Simulation summary

LuF3 in P-3m1, (10-10) surface, 13.2 Å film; HSE06@PBE; theoretical smallest direct gap 9.908 eV
CuCo2 in #10; r2SCAN; density of states within about 0.2 eV of the Fermi level 0.662 states/eV per atom; spin polarisation near the Fermi level -59.78 %; largest spin moment on one atom 1.951 μB
AlPtMo6 in #200, neutral Pt monovacancy (VPt), 32-atom cell, μ_i = μ_i(pure element); PET-OMat-S (machine-learned potential); formation energy 3.87 eV
gamma-InSe in R3m; PBE+D3(BJ); lattice constant a 4.033 Å; lattice constant c 24.87 Å; density 5.512 g/cm³; mean distance to the nearest neighbour 2.659 Å; mean spacing of the layers 8.289 Å; vs lab value: a = 4 Å (rhombohedral, X-ray diffraction), density 5.53 g/cm³ (rhombohedral)
GaScYN3 in #44; PBEsol; theoretical band gap 0.86 eV
AlBN2 in #156, (11-20)-oriented surface, 7.1 Å thick film; vdW-DF-cx (remark: doubtful: it includes the strain energy of another functional's geometry); surface energy 1.41 J/m2
Ga2SeS in C2/m; r2SCAN+D3(BJ); lattice constant a 15.95 Å; lattice constant b 3.678 Å; lattice constant c 6.355 Å; density 4.509 g/cm³; mean distance to the nearest neighbour 2.364 Å; β of the conventional cell 98.03 °
CuNaSe in #129; r2SCAN; lattice constant a 4.049 Å; lattice constant c 6.810 Å; vs lab value: a = 4.1, c = 6.82 Å (diffraction)
In2CaSi2 in #3; PBEsol; density of states within about 0.4 eV of the Fermi level 0.215 states/eV per atom
GaLiS2 in #160, neutral Ga monovacancy (VGa), 28-atom cell, μ_i = μ_i(pure element); PBE+D3(BJ) (remark: doubtful: it includes the strain energy of another functional's geometry); formation energy 4.58 eV
beta-Ge3N4, neutral Ge monovacancy (VGe), Ge-rich case, periodic cell with 28 atoms; PBEsol; formation energy 9.46 eV
TaW3S6Te2 in P3m1; PBE+D3(BJ) (remark: doubtful); density of states within about 0.4 eV of the Fermi level 0.241 states/eV per atom
zinc-blende Si0.5Sn0.5, (110)-oriented surface, 4.3 Å film with H-terminated surfaces; PBE; surface energy relative to the bulk and H2 molecules 0.269 J/m²
ZnCdSeTe in #156, (11-20)-oriented surface, 6.4 Å thick film; PBEsol; electron affinity 3.77 eV
rutile VO2, (100)-oriented surface, 9.1 Å thick film; LDA; density of states within about 0.2 eV of the Fermi level 0.533 states/eV per atom; spin polarisation near the Fermi level 41.42 %; largest spin moment on one atom 1.211 μB
Ti3NbSi2Ge2 in #6; PBE+rVV10L; density of states within about 0.4 eV of the Fermi level 0.597 states/eV per atom